WC run on Ge3Si3N8 in Imm2, orthorhombic, In_Si (6-fold site), substitution level 1/6 finished: theoretical widest gap near the Fermi level = 1.183 eV, theoretical gap between filled and empty levels = 0.000 eV
HSE06 run on In2Al2As3P in Fmm2, orthorhombic, Hg_In, 10% Hg doping finished: theoretical widest gap near the Fermi level = 1.234 eV, theoretical gap between filled and empty levels = 0.022 eV, net spin moment of the cell = 1 μB, largest spin moment on one atom = 0.106 μB
GGA-PBE run on CeO2 in I4/mmm, tetragonal, H_O, (001)-oriented, in-plane biaxial strain of +1.6%, 1 of 16 sites doped finished: theoretical widest gap near the Fermi level = 1.846 eV, theoretical gap between filled and empty levels = 0.000 eV; vs measured: undoped CeO2 (cubic, Fm-3m): band gap = 3.2 eV
r²SCAN run on Ba2ZrSnO6 in P4/mmm, neutral O vacancy (next to 2 Sn), 30-atom cell finished: theoretical widest gap near the Fermi level = 1.966 eV, theoretical gap between filled and empty levels = 1.966 eV; vs measured: undoped BaZr0.5Sn0.5O3 (alloy, Pm-3m): band gap = 4.2 eV (UV-vis diffuse reflectance at room temperature)
revPBE run on LaCuOS in P4/nmm, Se substituting for S, 1 in 8 finished: theoretical widest gap near the Fermi level = 1.649 eV, theoretical gap between filled and empty levels = 1.649 eV; vs measured: undoped LaCuOS (ZrCuSiAs type, P4/nmm): band gap = 3.1 eV
r²SCANh run on Cu2O in Pn-3m, F substituting for O, 12.5% F (remark: doubtful: the moment doesn't fit the electron count, so bands are partly filled on this k-mesh) finished: theoretical widest gap near the Fermi level = 0.518 eV, theoretical gap between filled and empty levels = 0.000 eV, net spin moment of the cell = 0.750 μB, largest spin moment on one atom = 0.046 μB; vs measured: undoped Cu2O (Pn-3m): band gap = 2.17 eV
GGA-PBE run on Mg3ZnO4 in P-6m2, hexagonal, neutral V_Mg (site 1 of 2), 32-atom simulation cell (remark: doubtful: the moment doesn't fit the electron count, so bands are partly filled on this k-mesh) finished: theoretical widest gap near the Fermi level = 2.255 eV, theoretical gap between filled and empty levels = 0.000 eV
vdW-DF-cx run on Sn2GeSiO8 in Cmmm, orthorhombic, Sb_Ge, substitution level 1/4 finished: theoretical widest gap near the Fermi level = 1.124 eV, theoretical gap between filled and empty levels = 0.000 eV